Computed values

According to PET-OMAD-S (machine-learned potential), InAlGa2As2Sb2 (space group Pm) has an energy of formation of -0.19 eV/atom.

Experimentally, FePt (P4/mmm) has a net moment of 1.7 μB/atom. According to PBE, fct FePt has a net moment of 1.60 μB/atom.

According to HSE06, the (010) MgCdZn2S4 surface (space group Cm) (7.8 Å thick film) has a calculated smallest direct gap of 3.642 eV.

According to PBE+D3(BJ), a nanosheet of TaMoAs2I2 (space group Cm) (1 monolayer) (remark: doubtful) has a work function of 3.38 eV.

At the r2SCAN level, Rb2PdAgF6 (space group I4/mmm) (remark: doubtful: it includes the strain energy of another functional's geometry) shows an energy of formation of -2.11 eV/atom.

At the rev-vdW-DF2 level, a sheet of CdPTe3 (space group R-3) (1 layer) shows a hole mass (harmonic mean over directions) of 0.194 m_e.

According to PBE+D3(BJ), a sheet of MoSSe (space group Cm) (2 layers) has a cleavage energy of 0.56 J/m2.

According to HSE06, neutral antisite titanium on the silicon sublattice (TiSi) in titanite (CaTiSiO5) (space group C2/c) (32-atom supercell) has a calculated widest gap near the Fermi level of 4.743 eV and a calculated gap between filled and empty levels of 4.743 eV.

At the SCAN level, ZnAl2 (space group P-3m1) (-3% biaxial strain in the (0001) plane ({111} of the parent cubic lattice)) shows a density of states within about 0.4 eV of the Fermi level of 0.336 states/eV per atom.

At the r2SCAN level, the (010) surface of Mg2Hg2ZnTe5 (space group Cm) (9.0 Å film) shows a calculated smallest direct gap of 1.832 eV.

According to LDA, Sr2Bi2O4BrCl (space group Amm2) has a mean electron mass of 0.60 m_e.

At the HSE06@PBE level, the neutral selenium vacancy (VSe) (site 3 of 3) in Mo2SSe3 (space group P-1) (24-atom supercell) shows a calculated widest gap near the Fermi level of 0.797 eV and a calculated gap between filled and empty levels of 0.797 eV.

According to PBEsol, W substituting for Cr in TiCrC2 (space group R-3m) (1 in 7) has a density of states within about 0.4 eV of the Fermi level of 0.493 states/eV per atom.

In the lab, Al2O3 (R-3c) shows a mean surface energy of 1 J/m² (from equilibrium with liquid nickel, sessile drop). At the WC level, the (0001) α-Al2O3 surface (space group R-3c) (4.3 Å thick film) (remark: doubtful: it includes the strain energy of another functional's geometry) shows a surface energy of 2.17 J/m2.

At the PET-OMAD-S (machine-learned potential) level, the (11-20) In4AlAs5 surface (space group R3m) (8.6 Å thick film) shows a surface energy of 0.54 J/m2.

At the PBE+rVV10L level, BiSbTe3 (space group R3m) (remark: doubtful: it includes the strain energy of another functional's geometry) shows an energy of formation of -0.17 eV/atom.